HSE06 gives Ca$_{2}$YRuO$_{6}$ (C2/m) (on the lattice of Ca2ScRuO6) a largest spin moment on one atom of 2.189 μB.
PBEsol predicts that TiTa$_{4}$Fe$_{5}$ (P4/mmm) (+2.4% biaxial strain in the (001) plane, other dimensions held) has a largest spin moment on one atom of 1.197 μB and a mean in-plane stress, positive in tension of 11.03 GPa.
r2SCAN gives SnMn4Se2Te3 (I-4m2) a largest spin moment on one atom of 4.483 μB.
r2SCAN gives InMnGaCl6 (P312) (spins ferromagnetic) a largest spin moment on one atom of 4.493 μB.
HSE06+D3(BJ) predicts that Ti$_{2}$Br$_{5}$Cl (Amm2) (on the lattice of Zr2Br5Cl) has a largest spin moment on one atom of 0.872 μB.
r2SCAN predicts that Tl$_{2}$VSiO$_{5}$ (P4/nmm) has a largest spin moment on one atom of 1.000 μB.
HSE06 gives U$_{2}$CoS$_{5}$ (C2/c) a largest spin moment on one atom of 1.897 μB.
PBEsol gives CdCrF$_{6}$ (R$\bar{3}$) a largest spin moment on one atom of 1.904 μB.
TM gives Rb$_{3}$ErV$_{2}$O$_{8}$ (P$\bar{3}$m1) (+2.4% biaxial strain in the (11-20) plane, other dimensions held) (remark: not the ground state) a largest spin moment on one atom of 2.933 μB.
PBEsol+SOC predicts that coffinite (USiO$_{4}$) has a largest spin moment on one atom of 1.662 μB and a largest orbital moment on one atom, in size of 2.391 μB.
EV93 predicts that NiTa$_{2}$O$_{6}$ (P4$_{2}$/mnm) has a largest spin moment on one atom of 1.614 μB. In experiments on it, the ordered moment is 1.6 μB (for Ni, 1.5 K, neutron powder diffraction).
AM05+U gives NpI$_{3}$ (P6$_{3}$/m) a largest spin moment on one atom of 4.066 μB.